{"compound": "MoWN2", "space_group": "P-3m1", "system": "-3.6% uniaxial strain along [0001]", "method": "PET-OMAD-S (machine-learned potential)", "atomic volume [Å³ per atom]": 9.8}
{"compound": "cubic NbKO3", "system": "+1.5% biaxial strain in the (001) plane", "method": "PBE", "atomic volume [Å³ per atom]": 13.4, "lab value": "unstrained NbKO3 (P4mm): volume 12.98 Å³/atom (diffraction)"}